Calculated properties

## MgSnN2 (P-6m2)
PBE results
V/N: 13.3 Å^3/atom

## rock-salt HfC
PBE results
remark: without LO-TO splitting
highest optical phonon frequency at Γ: 433 1/cm

## Mg8S7Se (P3m1)
PBEsol results
hole eff. mass (directional harmonic avg.): 0.710 m_0

## Mn2CuSSe2 (P3m1)
PBEsol results
V/N: 16.5 Å^3/atom

## alpha-quartz GeO2
r²SCAN results
remark: doubtful: it includes the strain energy of another functional's geometry
heat of formation: -1.73 eV per atom
experiment: formation enthalpy -552.3 kJ/mol (hexagonal, 298 K)

## cubic Ba2BiTaO6 (Fm-3m), under uniaxial strain of +3% in the [111] direction, other dimensions fixed
AM05 results
strain energy: 6.616 meV/atom
longitudinal stress in uniaxial tension (+) or compression (−): 4.343 GPa

## WZ InAs
PBEsol+D3(BJ) results
V/N: 27.8 Å^3/atom
experiment: InAs (F-43m): volume 27.79 Å³/atom (diffraction)

## GeSi7C8 (R3m), +0.8% biaxial strain parallel to (0001)
r²SCAN results
out-of-plane strain normal to (0001): -0.144 %

## anatase TiO2 (I41/amd), +2.4% uniaxial strain along [001]
GW (G₀W₀@PBE) results
theoretical minimum direct band gap: 4.012 eV
experiment: unstrained TiO2 (anatase, I41/amd): smallest direct gap 3.98 eV (experiment quoted from earlier work)

## Mn2AsPS6, two-dimensional crystal, ε_biax = +3% in plane
LDA results
largest atomic spin magnetic moment: 3.694 μ_B

## ZrTaCu2 (P4mm), under 6 GPa
PBE results
D(E) averaged from about 0.4 eV below to about 0.4 eV above EF: 0.850 states/eV per atom

## B2 TaRu (Pm-3m)
r²SCAN results
D(E) averaged from about 0.2 eV below to about 0.2 eV above EF: 1.475 states/eV per atom
avg. Fermi velocity vF: 3.457 10⁵ m/s

## Sn3S5Se (P3m1), uniaxial [0001] strain of -1.5%
HSE06@PBE results
theoretical minimum direct band gap: 1.950 eV

## ScZn2Ge (P4/mmm)
r²SCAN results
D(E) averaged from about 0.2 eV below to about 0.2 eV above EF: 0.258 states/eV per atom
avg. Fermi velocity vF: 9.111 10⁵ m/s

## SnS2, two-dimensional crystal, ε_biax = +4.5% in plane
rSCAN results
theoretical minimum direct band gap: 2.110 eV

## Cd2SSe (R3m), R3m configuration, 25% heteroatomic pairs
PBE results
V/N: 27.9 Å^3/atom

## Pb2CaTa3O9 (P4/mmm)
PW91 results
remark: doubtful: it includes the strain energy of another functional's geometry
heat of formation: -2.39 eV per atom

## PbTiO3 (P4mm), +3.6% biaxial strain parallel to (001)
LDA results
lowest Γ-point phonon frequency excluding acoustic modes (imaginary reported as negative): -155.5 1/cm

## delta-TiCu, uniaxial [100] strain of +3.6%
r²SCAN results
avg. Fermi velocity vF: 4.362 10⁵ m/s
strain energy: -3.238 meV/atom
longitudinal stress in uniaxial tension (+) or compression (−): -0.294 GPa

## Ge2NCl, two-dimensional crystal, ε_biax = +2% in plane
PBE results
conduction band minimum below the vacuum level: 3.96 eV

## CaIrO3 (Cmcm)
LDA results
remark: doubtful
heat of formation: -2.20 eV per atom

## RbOH (Cmcm), -1% biaxial strain parallel to (001)
revPBE results
remark: doubtful: it relaxed to a cell whose proportions differ from the given one's by over 8%
lowest Γ-point phonon frequency excluding acoustic modes (imaginary reported as negative): 55.93 1/cm

## Cr2Ni6As3 (Pmmn)
PBE results
largest atomic spin magnetic moment: 2.650 μ_B

## tetragonal BaTiO3, +3% biaxial strain parallel to (100)
PBEsol results
electron effective mass: 0.65 m_0
experiment: unstrained BaTiO3 (P4mm): electron mass 6.5 m_e

## EuSnSb2 (P3m1)
PBEsol results
V/N: 40.6 Å^3/atom

## TaNbO5 (Pmn21), -1.5% uniaxial strain along [001]
PBEsol results
strain energy: 2.232 meV/atom
longitudinal stress in uniaxial tension (+) or compression (−): -3.340 GPa

## SnSi7 (P-43m)
PET-OMAD-S (machine-learned potential) results
V/N: 21.6 Å^3/atom

## Cs2KInI6 (Fm-3m), -2.4% biaxial strain parallel to (001)
PBEsol results
V/N: 45.0 Å^3/atom

## BP (P-6m2)
optB88-vdW results
V/N: 16.3 Å^3/atom
experiment: BP (F-43m): volume 11.77 Å³/atom (diffraction)

## CdHgS2 (P3m1)
MACE-MPA-0 (machine-learned potential) results
heat of formation: -0.39 eV per atom

## GeSnSi4N8 (P1), uniaxial [100] strain of -2.4%
PBEsol results
V/N: 10.6 Å^3/atom

## Ge3Si3N8 (R3), -0.8% biaxial strain in the (0001) plane
LDA results
lattice constant a: 9.266 Å
lattice parameter c: 5.760 Å
D_calc: 4.817 g cm⁻³
average nearest-neighbour interatomic distance: 1.752 Å
minimum first-shell distance around Si: 1.722 Å
longest Si bond length in the first coordination shell: 1.769 Å